Relaxed structures from a DFT study of Mo on Ti's site in SrTiO3 (Pm-3m)

They can include metastable forms and reference structures, such as a clean host or a free molecule. Learned potentials proposed many of the starting structures, and made any amorphous part.

A periodic cell (MoO36Sr12Ti11, charge +2), relaxed in DD-RSH-CAM with forces of up to 0.13 eV/Å left:
60
Lattice="3.9067 7.8133 3.9067 3.9067 3.9067 -7.8133 -3.9067 7.8133 -3.9067" pbc="T T T"
Ti 1.966 9.704 -9.752
O 0.005 9.778 -9.769
O 1.952 13.673 -7.878
O 1.96 5.857 -7.815
Sr -0.001 7.813 -7.802
O -1.954 9.761 -7.807
O 1.952 9.779 -7.824
Sr -0.022 11.704 -7.782
Sr 3.922 11.698 -7.796
Sr 3.926 15.633 -7.792
O 1.967 3.906 -5.866
O 0.007 5.856 -5.857
Ti 1.874 5.855 -5.865
O 3.969 5.86 -5.864
O 1.964 7.806 -5.865
Ti -1.96 9.761 -5.938
O -0.007 9.762 -5.852
Ti 1.946 9.765 -5.854
O 3.916 9.755 -5.857
Ti 5.844 9.825 -5.875
O 1.956 11.727 -5.871
O 0.007 13.677 -5.87
O 3.908 13.674 -5.871
Ti 5.858 13.671 -5.86
O 1.96 15.626 -5.876
O -1.96 7.813 -5.845
Ti 1.956 13.677 -5.782
Sr 0.01 3.906 -3.906
O -1.959 5.87 -3.903
O 1.965 5.857 -3.914
Sr 0.029 7.799 -3.927
Sr 3.875 7.826 -3.886
O 1.941 9.769 -3.901
O 5.864 9.755 -3.912
Sr 0.018 11.733 -3.937
Sr 3.894 11.719 -3.907
O 1.953 13.678 -3.914
O -1.953 9.768 -3.845
O -1.953 3.918 -1.952
O -0.009 5.871 -1.958
Ti 1.957 5.859 -1.959
O -1.952 7.873 -1.954
Mo -1.954 9.765 -1.954
O -0.062 9.767 -1.951
O 3.9 9.77 -1.957
Ti 5.898 9.766 -1.993
O -1.955 11.662 -1.954
O -0.005 13.661 -1.952
O -0.001 1.952 -1.943
O 1.95 3.9 -1.944
O 1.942 7.82 -1.95
Ti 2.029 9.77 -1.948
O 1.939 11.72 -1.948
Ti 1.912 13.672 -1.913
Sr -0.018 3.926 -0.017
O 1.954 5.847 0.009
Sr 3.904 7.812 -0.011
O 1.946 9.768 0.001
O 1.952 7.802 1.951
Sr 3.884 7.805 3.885

A periodic cell (MoO36Sr12Ti11, net moment 2 μB), relaxed in DD-RSH-CAM with forces of up to 0.12 eV/Å left:
60
Lattice="3.9067 7.8133 3.9067 3.9067 3.9067 -7.8133 -3.9067 7.8133 -3.9067" pbc="T T T"
O 1.953 5.858 -7.81
Sr 0.004 7.81 -7.813
O 1.957 9.741 -7.803
Sr -0.01 11.707 -7.799
O 1.949 13.674 -7.792
O 0.005 5.865 -5.855
Ti 1.928 5.858 -5.859
O 3.884 5.853 -5.864
O 5.857 7.9 -5.858
Ti -1.952 9.765 -5.883
O -0.005 9.767 -5.861
Ti 1.956 9.766 -5.867
O 3.896 9.796 -5.854
Ti 5.856 9.764 -5.862
O 1.939 11.718 -5.85
O 0.003 13.672 -5.86
O 3.9 13.671 -5.866
O 1.941 15.631 -5.852
O 5.857 15.612 -5.858
O 3.894 17.554 -5.856
O 1.943 3.901 -5.843
O 1.951 7.814 -5.847
Ti 1.951 13.673 -5.838
O 1.95 1.955 -3.901
O 1.959 5.864 -3.911
Sr 0.011 7.802 -3.922
Sr 3.895 7.824 -3.893
O -1.951 9.766 -3.927
O 1.945 9.762 -3.902
O 5.863 9.794 -3.897
Sr 0.009 11.732 -3.922
Sr 3.909 11.723 -3.905
O 1.955 13.671 -3.911
O 1.966 3.908 -1.963
O 0.009 5.83 -1.96
Ti -1.951 5.862 -1.953
O -1.952 7.726 -1.955
O 1.953 7.811 -1.966
Mo -1.954 9.766 -1.954
Ti 1.977 9.767 -1.957
O 3.9 9.76 -1.959
Ti 5.872 9.765 -1.965
O 1.962 11.724 -1.97
O 0.01 13.698 -1.958
O 1.964 15.621 -1.961
O 0.004 1.954 -1.947
Ti 1.95 5.859 -1.949
O 0.02 9.773 -1.948
Ti 1.94 13.673 -1.943
Sr -0.015 3.918 -0.015
O 1.948 5.885 -0.01
Sr 0.015 7.801 0.012
Sr 3.902 7.815 -0.002
O 1.952 9.768 -0.003
Sr 0.016 11.728 0.013
Sr 3.903 11.716 -0.004
O 1.949 13.645 -0.009
O 1.954 7.827 1.952
Ti 1.953 9.766 1.952
Sr 3.891 7.804 3.891

A periodic cell (MoO36Sr12Ti11, charge -1, net moment 3 μB), relaxed in DD-RSH-CAM:
60
Lattice="3.9067 7.8133 3.9067 3.9067 3.9067 -7.8133 -3.9067 7.8133 -3.9067" pbc="T T T"
O 1.973 9.748 -7.808
Sr -0.015 11.708 -7.803
O 1.933 13.667 -7.724
Ti 1.96 5.86 -5.857
O 3.816 5.851 -5.867
O 1.94 7.821 -5.857
O 5.855 7.903 -5.852
Ti -1.95 9.767 -5.853
O 0.009 9.769 -5.896
Ti 1.954 9.766 -5.862
O 3.9 9.796 -5.859
Ti 1.948 13.671 -5.868
O 3.909 13.664 -5.861
O 5.849 15.61 -5.859
O 3.898 17.563 -5.853
O -0.014 5.879 -5.847
O 1.937 11.71 -5.837
O 1.951 15.628 -5.844
O -1.934 9.772 -3.997
O 1.939 5.874 -3.898
Sr 0.012 7.802 -3.92
Sr 3.893 7.823 -3.894
O 1.966 9.751 -3.916
O 5.872 9.794 -3.899
Sr 0.013 11.73 -3.917
Sr 3.905 11.723 -3.905
O 1.962 13.665 -3.894
O 5.835 13.67 -3.91
Sr 3.903 15.622 -3.908
O -0.004 1.961 -1.953
O 1.968 3.916 -1.977
O 0.005 5.829 -1.955
Ti -1.953 5.867 -1.953
Ti 1.951 5.859 -1.952
O -1.95 7.723 -1.962
O 1.965 7.804 -1.956
O 3.919 9.746 -1.967
Mo -1.954 9.766 -1.954
Ti 1.945 9.765 -1.957
O 1.983 11.722 -1.966
O 0.007 13.689 -1.961
Ti 1.957 13.673 -1.958
O 1.954 15.624 -1.97
O 3.896 5.856 -1.917
O 0.089 9.774 -1.947
Ti 5.855 9.766 -1.949
O 5.829 11.717 -1.941
Sr -0.014 3.912 -0.013
O 1.933 5.878 -0.006
Sr 0.013 7.806 0.012
Sr 3.909 7.817 0
O 1.977 9.769 0.003
O 5.85 9.774 -0.013
Sr 0.012 11.729 0.013
Sr 3.907 11.715 -0.003
O 1.94 13.645 -0.008
Ti 1.951 5.852 1.953
O 1.963 7.829 1.951
Ti 1.953 9.766 1.953
Sr 3.893 7.803 3.893

A periodic cell (MoO36Sr12Ti11, charge -2), relaxed in DD-RSH-CAM:
60
Lattice="3.9067 7.8133 3.9067 3.9067 3.9067 -7.8133 -3.9067 7.8133 -3.9067" pbc="T T T"
Mo 1.942 13.672 -9.768
O -0.021 9.853 -9.689
Sr 3.89 7.811 -7.819
O 2.04 9.755 -7.796
Sr -0.032 11.696 -7.808
Sr 3.894 15.643 -7.791
O 1.844 13.658 -7.727
O -0.004 9.664 -5.974
O 3.826 5.756 -5.941
Ti 1.96 5.852 -5.856
O 2.037 7.82 -5.856
Ti 5.839 9.738 -5.855
Ti 1.944 9.767 -5.874
O 3.897 13.551 -5.94
Ti 1.927 13.666 -5.89
Ti 5.846 13.672 -5.861
O 2.051 15.636 -5.857
O -0.025 5.98 -5.771
O 5.74 7.903 -5.833
Ti -1.955 9.767 -5.829
O 3.886 9.905 -5.787
O 1.81 11.703 -5.819
O 5.733 15.598 -5.848
O -1.867 9.779 -3.993
O 2.016 5.883 -3.901
Sr 0.005 7.807 -3.926
Sr 3.879 7.821 -3.895
O 1.873 9.732 -3.912
O 5.933 9.815 -3.889
Sr 0.007 11.734 -3.915
Sr 3.893 11.73 -3.905
Sr 7.794 11.699 -3.922
O 2.028 13.676 -3.889
O 5.751 13.667 -3.905
Sr 3.888 15.611 -3.915
O 2.066 3.924 -1.979
O -0.003 5.729 -2.034
Ti -1.96 5.885 -1.959
O -1.863 7.722 -1.968
O 3.907 9.643 -2.041
Ti 1.922 9.77 -1.96
O 2.073 11.716 -1.983
O -0.002 13.577 -2.033
Ti 1.945 13.675 -1.961
O 1.833 15.619 -1.961
O -0.013 2.063 -1.874
Ti 1.938 5.855 -1.945
O 1.839 7.807 -1.949
Ti 5.841 9.76 -1.945
O 0.056 9.879 -1.873
O 5.72 11.725 -1.93
O 3.887 5.968 -1.847
O 1.846 5.868 -0.015
Sr -0.003 7.808 -0.004
Sr 3.896 7.823 0.009
O 2.037 9.784 -0.002
O 5.762 9.777 -0.019
Sr 3.895 11.71 -0.002
O 1.854 13.634 -0.019
O 2.062 7.843 1.939

A periodic cell (MoO36Sr12Ti11, charge -4), relaxed in DD-RSH-CAM:
60
Lattice="3.9067 7.8133 3.9067 3.9067 3.9067 -7.8133 -3.9067 7.8133 -3.9067" pbc="T T T"
Sr 0.008 11.721 -11.702
Ti 1.963 9.802 -9.753
O -0.012 9.853 -9.838
O 2.034 11.644 -9.654
O 2.012 6.017 -7.818
Sr 0.012 7.814 -7.799
Sr 3.913 7.811 -7.797
O 1.916 9.62 -7.801
Sr 0.003 11.732 -7.807
Sr 3.909 11.738 -7.807
Sr 3.906 15.643 -7.81
O 1.999 13.787 -7.717
O 1.838 11.712 -5.967
O -0.018 6.005 -5.922
Ti 5.859 9.746 -5.855
Ti 1.965 9.774 -5.856
O 3.904 9.903 -5.93
Ti 1.945 13.684 -5.888
Ti 5.866 13.681 -5.85
O 3.813 5.774 -5.799
Ti 2 5.863 -5.831
O 0.024 9.674 -5.823
Ti -1.934 9.77 -5.813
O 3.923 13.557 -5.791
O 2.049 7.837 -5.702
O 5.981 11.756 -5.708
O 2.061 15.629 -5.702
O -1.978 9.666 -3.987
O 2.036 2.116 -3.929
Sr 0.011 3.903 -3.888
O 1.88 5.74 -3.888
O -1.881 5.979 -3.917
Sr -0.003 7.822 -3.902
Sr 3.92 7.82 -3.888
O 5.813 9.664 -3.884
O 2.051 9.901 -3.912
Sr 0.005 11.726 -3.89
Sr 3.907 11.742 -3.903
O 1.901 13.521 -3.874
O 1.872 7.803 -2.091
O 5.732 11.726 -2.073
O 1.856 15.635 -2.092
O 0.003 2.081 -2.021
O 3.901 5.964 -1.979
Ti 1.92 9.778 -1.963
O 0.109 9.863 -2.008
Ti 1.967 13.681 -1.95
O 0.018 5.742 -1.878
Ti 1.953 5.866 -1.937
O 3.947 9.635 -1.885
Mo -1.946 9.775 -1.946
Ti 5.858 9.772 -1.936
O 0.029 13.599 -1.881
O 2.079 3.928 -1.829
O 2.095 11.728 -1.811
O 2.011 6.015 0.001
Sr 3.901 7.827 0.007
O 1.918 9.622 0.015
O 1.844 11.697 1.819
O 1.879 3.998 1.862

A periodic cell (MoO36Sr12Ti11, charge -4), relaxed in DD-RSH-CAM:
60
Lattice="3.9067 7.8133 3.9067 3.9067 3.9067 -7.8133 -3.9067 7.8133 -3.9067" pbc="T T T"
O -0.079 9.915 -9.816
Mo 1.953 13.681 -9.754
Ti 1.962 9.762 -9.748
O 2.128 11.653 -9.554
O 2.028 6.035 -7.794
Sr 0.011 7.814 -7.789
Sr 3.888 7.827 -7.812
Sr -0.01 11.696 -7.798
O 1.86 9.558 -7.731
O 2.064 13.889 -7.713
O 0.023 6.047 -5.951
O 1.81 11.743 -6.021
Ti -1.934 9.768 -5.852
Ti 1.986 9.783 -5.858
O 3.839 9.957 -5.949
O 3.815 5.686 -5.781
Ti 1.954 5.86 -5.844
O -0.011 9.645 -5.79
Ti 1.949 13.688 -5.85
O 2.091 7.807 -5.675
O 3.916 13.533 -5.747
O 6.009 11.756 -5.644
O 2.08 15.631 -5.647
O -1.847 6.073 -3.968
O -2.03 9.579 -3.986
O 2.034 9.939 -3.971
O 1.999 2.141 -3.892
Sr 0.025 3.906 -3.885
O 1.881 5.676 -3.929
Sr -3.886 7.802 -3.891
Sr 0.018 7.827 -3.917
Sr 3.903 7.833 -3.881
Sr 0.02 11.738 -3.899
Sr 3.888 11.728 -3.905
O 1.895 13.525 -3.921
O 5.765 9.599 -3.819
O 1.836 7.735 -2.159
O 1.847 15.664 -2.161
O 5.672 11.724 -2.104
O 0.001 2.109 -2.006
O 3.94 5.986 -2.041
Ti 1.974 9.774 -1.953
Ti 5.866 9.771 -1.963
O 0.073 9.956 -2.012
O 0.085 5.649 -1.878
Ti 1.935 5.88 -1.929
O 0.088 13.573 -1.878
Ti 1.963 13.665 -1.917
O 2.131 3.892 -1.808
O 3.923 9.611 -1.841
O 2.161 11.814 -1.795
O 2.071 6.061 -0.072
Sr 0.023 7.819 0.01
Sr 3.929 7.818 0.003
Sr 0.003 11.744 -0.018
O 1.89 9.585 0.1
O 1.796 3.989 1.771
O 1.8 11.695 1.8
Ti 1.954 9.766 1.948
Ti 1.96 5.879 1.953

A periodic cell (MoO36Sr12Ti11, charge +1, net moment 1 μB), relaxed in DD-RSH-CAM with forces of up to 0.14 eV/Å left:
60
Lattice="3.9067 7.8133 3.9067 3.9067 3.9067 -7.8133 -3.9067 7.8133 -3.9067" pbc="T T T"
O 1.979 5.855 -7.809
O 1.965 9.75 -7.812
Sr -0.011 11.698 -7.784
Sr 3.917 11.698 -7.789
O 1.951 13.677 -7.784
Sr 3.92 15.638 -7.788
O 1.985 3.916 -5.854
Ti 1.876 5.854 -5.857
O 3.992 5.859 -5.864
O 1.979 7.798 -5.859
Ti -1.955 9.764 -5.893
O 0.001 9.75 -5.872
Ti 1.946 9.763 -5.862
Ti 5.843 9.785 -5.863
Ti 5.86 13.669 -5.857
O 3.911 17.571 -5.859
O 3.909 9.776 -5.847
O 1.944 11.713 -5.847
Ti 1.955 13.674 -5.83
O 3.906 13.672 -5.847
O 1.955 15.639 -5.844
O 1.954 1.959 -3.907
Sr 0.007 3.904 -3.894
O 1.979 5.867 -3.922
Sr 0.011 7.796 -3.926
Sr 3.893 7.826 -3.885
O -1.951 9.761 -3.936
O 1.928 9.757 -3.898
O 5.864 9.783 -3.897
Sr 0.011 11.738 -3.936
Sr 3.898 11.72 -3.918
O 1.952 13.664 -3.907
Sr 3.902 15.627 -3.908
O 1.962 3.912 -1.968
O -0.001 5.848 -1.97
O -1.951 7.782 -1.956
O 1.929 7.827 -1.959
Mo -1.953 9.766 -1.954
O -0.083 9.767 -1.952
Ti 2.029 9.77 -1.952
O 3.897 9.778 -1.955
Ti 5.899 9.764 -1.969
O 1.923 11.707 -1.963
O -0.005 13.68 -1.956
O 3.918 13.659 -1.954
O 1.952 15.612 -1.97
Ti -1.938 5.836 -1.949
Ti 1.959 5.86 -1.948
O 3.904 5.875 -1.943
Ti 1.912 13.674 -1.94
Sr -0.015 3.925 -0.026
O 1.941 5.876 -0.005
Sr 3.912 7.81 0.001
O 1.928 9.769 -0.01
O 1.949 13.654 -0.012
O 3.907 9.766 1.939
O 1.951 3.938 1.951
O 1.952 7.815 1.951
O 1.954 11.715 1.951
Sr 3.892 7.797 3.879

A periodic cell (MoO36Sr12Ti11, charge -2, net moment 2 μB), relaxed in DD-RSH-CAM with forces of up to 0.11 eV/Å left:
60
Lattice="3.9067 7.8133 3.9067 3.9067 3.9067 -7.8133 -3.9067 7.8133 -3.9067" pbc="T T T"
O 1.968 9.747 -7.812
Sr -0.009 11.713 -7.805
O 1.944 13.672 -7.726
O -0.015 5.875 -5.854
Ti 1.955 5.862 -5.855
O 3.817 5.854 -5.862
O 1.938 7.821 -5.855
O 5.858 7.902 -5.856
Ti -1.949 9.768 -5.859
O 0.007 9.771 -5.89
Ti 1.954 9.764 -5.859
O 3.902 9.794 -5.867
Ti 1.947 13.67 -5.862
O 3.909 13.667 -5.851
O 5.852 15.615 -5.861
O 3.9 17.56 -5.858
O 1.939 11.715 -5.842
O 1.948 15.628 -5.842
O -1.946 9.767 -3.995
O 1.932 5.868 -3.898
Sr 0.006 7.806 -3.916
Sr 3.899 7.819 -3.897
O 1.974 9.758 -3.916
O 5.867 9.788 -3.904
Sr 0.008 11.725 -3.915
Sr 3.907 11.723 -3.904
O 1.955 13.665 -3.894
O 5.842 13.672 -3.914
Sr 3.905 15.622 -3.905
O 1.967 3.91 -1.972
Ti -1.952 5.861 -1.951
Ti 1.951 5.861 -1.956
O -1.953 7.724 -1.958
O 1.967 7.804 -1.959
Mo -1.954 9.766 -1.954
O 0.088 9.771 -1.952
Ti 1.95 9.764 -1.959
O 3.92 9.751 -1.959
Ti 5.857 9.768 -1.952
O 1.979 11.726 -1.962
O 0.005 13.693 -1.956
Ti 1.954 13.671 -1.956
O 1.957 15.625 -1.972
O 0.003 5.831 -1.948
O 3.898 5.855 -1.924
O 5.833 11.713 -1.945
Sr -0.011 3.908 -0.01
O 1.937 5.879 -0.002
Sr 0.009 7.81 0.009
Sr 3.907 7.817 -0.002
O 1.969 9.767 0.007
O 5.857 9.774 -0.013
Sr 0.009 11.725 0.009
Sr 3.905 11.716 -0.003
O 1.945 13.65 -0.003
O 3.902 9.772 1.944
Ti 1.951 5.858 1.951
O 1.959 7.824 1.953
Ti 1.952 9.766 1.953
Sr 3.896 7.807 3.896

A periodic cell (MoO36Sr12Ti11, charge -4, net moment 6 μB), relaxed in HSE06 with forces of up to 0.20 eV/Å left:
60
Lattice="3.9067 7.8133 3.9067 3.9067 3.9067 -7.8133 -3.9067 7.8133 -3.9067" pbc="T T T"
O -0.059 9.933 -9.818
Mo 1.951 13.681 -9.754
Ti 1.963 9.765 -9.748
O 2.14 11.654 -9.548
O 2.031 6.041 -7.795
Sr 0.018 7.816 -7.794
Sr 3.881 7.824 -7.82
Sr -0.018 11.7 -7.799
O 1.87 9.554 -7.746
O 2.06 13.896 -7.719
O 0.022 6.053 -5.952
O 1.802 11.74 -6.038
Ti -1.929 9.766 -5.856
Ti 1.99 9.782 -5.86
O 3.854 9.962 -5.938
O 3.822 5.676 -5.779
Ti 1.953 5.862 -5.84
O -0.009 9.636 -5.784
O 3.918 13.525 -5.754
Ti 1.943 13.685 -5.846
O 2.101 7.809 -5.672
O 6.019 11.749 -5.641
O 2.097 15.635 -5.645
O -1.85 6.075 -3.951
O -2.031 9.573 -3.981
O 2.035 9.945 -3.958
O 2 2.15 -3.89
Sr 0.023 3.902 -3.884
O 1.878 5.669 -3.927
Sr -3.89 7.802 -3.894
Sr 0.016 7.825 -3.922
Sr 3.901 7.833 -3.881
Sr 0.023 11.741 -3.897
Sr 3.889 11.729 -3.911
O 1.897 13.514 -3.924
O 5.773 9.586 -3.835
O 1.834 15.658 -2.159
O 1.816 7.749 -2.149
O 5.665 11.72 -2.116
O -0.004 2.115 -2.008
O 3.937 6.002 -2.042
Ti 1.975 9.775 -1.957
Ti 5.878 9.774 -1.969
O 0.073 9.967 -2.013
O 0.068 5.651 -1.878
Ti 1.93 5.883 -1.928
O 0.074 13.551 -1.877
Ti 1.959 13.661 -1.914
O 2.132 3.895 -1.788
O 3.919 9.597 -1.845
O 2.165 11.8 -1.786
O 2.06 6.068 -0.054
Sr 0.032 7.821 0.024
Sr 3.924 7.815 0.002
Sr 0.009 11.746 -0.008
O 1.889 9.591 0.085
O 1.786 3.988 1.762
O 1.794 11.702 1.794
Ti 1.955 9.764 1.944
Ti 1.962 5.877 1.951
